Calculations on the (10-10) facet of Sn₂CdTe₃ (P-3m1) (t_film = 7.8 Å) with WC yield a theoretical smallest direct gap of 0.677 eV.
Calculations on the (001) facet of MnP-type nickel monosilicide (Pnma) (t_film = 11.0 Å) with RPBE yield a work function of 4.28 eV. Experiment gives NiSi (Pnma) a work function of 4.82 eV.
With PBE, we obtain for L12-ordered PtFe₃ a density of states within about 0.2 eV of the Fermi level of 1.047 states/eV per atom, a spin polarisation near the Fermi level of -55.90 % and a largest spin moment on one atom of 2.678 μB. As measured, it has an ordered moment of 2.7 μB (for Fe).
With PBE+D3(BJ), we obtain for the neutral As vacancy (V_As) (next to 4 Ga) in ordered In₀.₂₅Ga₀.₅Al₀.₂₅As (R3m) (pure-element reservoirs, 32-atom supercell) (remark: doubtful: it includes the strain energy of another functional's geometry) a formation energy of 3.09 eV.